Computed values

1. Al<sub>6</sub>P<sub>5</sub>As (space group C222): r2SCAN (remark: without LO-TO splitting) maximum zone-center phonon frequency (no LO-TO splitting) 455 cm-1
2. Ag5In (space group R32): PBEsol (remark: without LO-TO splitting) maximum zone-center phonon frequency (no LO-TO splitting) 168 cm-1
3. InGa<sub>2</sub>BSb<sub>3</sub>P (space group Cm): HSE06 (remark: without LO-TO splitting) maximum zone-center phonon frequency (no LO-TO splitting) 588 cm-1
4. MgZrTeO<sub>6</sub> (space group P312), biaxially strained by +3% in the (11-20) plane: HSE06 (remark: without LO-TO splitting) maximum zone-center phonon frequency (no LO-TO splitting) 700 cm-1
5. B<sub>4</sub>PAsSb<sub>2</sub> (space group Amm2): PBEsol (remark: without LO-TO splitting) maximum zone-center phonon frequency (no LO-TO splitting) 692 cm-1
6. Hg<sub>4</sub>SSe<sub>2</sub>Te (space group P-4m2): PBEsol+U+SOC (remark: without LO-TO splitting) maximum zone-center phonon frequency (no LO-TO splitting) 224 cm-1
7. Ba2Sn3O8 (space group C2/m), -0.75% biaxial strain in the (001) plane: r2SCAN (remark: without LO-TO splitting) maximum zone-center phonon frequency (no LO-TO splitting) 620 cm-1
8. cesium beryllium phosphide (CsBe<sub>4</sub>P<sub>3</sub>) (space group P4/mmm): r2SCAN (remark: without LO-TO splitting) maximum zone-center phonon frequency (no LO-TO splitting) 616 cm-1
9. GdCo2Ge2 (space group I4/mmm): MACE-MPA-0 (machine-learned potential) (remark: not the ground state; without LO-TO splitting) maximum zone-center phonon frequency (no LO-TO splitting) 274 cm-1
10. Hf<sub>4</sub>CoAg intermetallic (space group P4/mmm): r2SCAN (remark: without LO-TO splitting) maximum zone-center phonon frequency (no LO-TO splitting) 172 cm-1
11. scandium aluminum nitride (Sc<sub>3</sub>AlN<sub>4</sub>) (space group Pm-3m), pressure: 8 GPa: PBEsol (remark: without LO-TO splitting) maximum zone-center phonon frequency (no LO-TO splitting) 583 cm-1
12. BaInO<sub>6</sub>I (space group P312): PET-MAD-S 1.6 (machine-learned potential) (remark: without LO-TO splitting) maximum zone-center phonon frequency (no LO-TO splitting) 687 cm-1
13. AgTeO (space group P1): PBEsol (remark: without LO-TO splitting) maximum zone-center phonon frequency (no LO-TO splitting) 619 cm-1
14. indium bismuth oxide (InBiO<sub>3</sub>) (space group R-3): r2SCAN (remark: without LO-TO splitting) maximum zone-center phonon frequency (no LO-TO splitting) 549 cm-1
15. magnesium platinum copper germanide (Mg<sub>4</sub>PtCuGe<sub>2</sub>) (space group P-6m2): PET-OMat-S (machine-learned potential) (remark: without LO-TO splitting) maximum zone-center phonon frequency (no LO-TO splitting) 308 cm-1
16. cadmium zinc tin arsenide (CdZnSn<sub>2</sub>As<sub>4</sub>) (space group I-4), pressure: 4.5 GPa: PBEsol (remark: without LO-TO splitting) maximum zone-center phonon frequency (no LO-TO splitting) 255 cm-1
17. LiScAuIn intermetallic (space group F-43m): PBEsol (remark: without LO-TO splitting) maximum zone-center phonon frequency (no LO-TO splitting) 348 cm-1
18. V2Cu (space group P21/m): PBEsol (remark: without LO-TO splitting) maximum zone-center phonon frequency (no LO-TO splitting) 276 cm-1
19. niobium arsenide (NbAs) (space group I4<sub>1</sub>md), biaxially strained by +2% in the (110) plane: r2SCAN (remark: without LO-TO splitting) maximum zone-center phonon frequency (no LO-TO splitting) 260 cm-1 [lab value: unstrained NbAs (body-centred tetragonal, non-centrosymmetric (C4v), I41md): highest zone-centre phonon = 275 cm⁻¹ (single crystal, 300 K, Raman spectroscopy)]
20. AuCu<sub>4</sub>Sn intermetallic (space group F-43m): HSEsol (remark: without LO-TO splitting) maximum zone-center phonon frequency (no LO-TO splitting) 314 cm-1
21. cesium gold arsenide (Cs<sub>2</sub>AuAs) (space group Cmcm), pressure: 6 GPa: r2SCAN (remark: without LO-TO splitting) maximum zone-center phonon frequency (no LO-TO splitting) 233 cm-1
22. Cd<sub>2</sub>OTe (space group I-42d): r2SCAN (remark: without LO-TO splitting) maximum zone-center phonon frequency (no LO-TO splitting) 413 cm-1
23. Ti<sub>2</sub>ZnN MAX phase, +2% biaxial strain in (0001), no Poisson relaxation: PET-MAD-S 1.6 (machine-learned potential) (remark: without LO-TO splitting) maximum zone-center phonon frequency (no LO-TO splitting) 583 cm-1
24. Mg<sub>5</sub>InGa intermetallic (space group P4/mmm): SevenNet-0 (machine-learned potential) (remark: without LO-TO splitting) maximum zone-center phonon frequency (no LO-TO splitting) 218 cm-1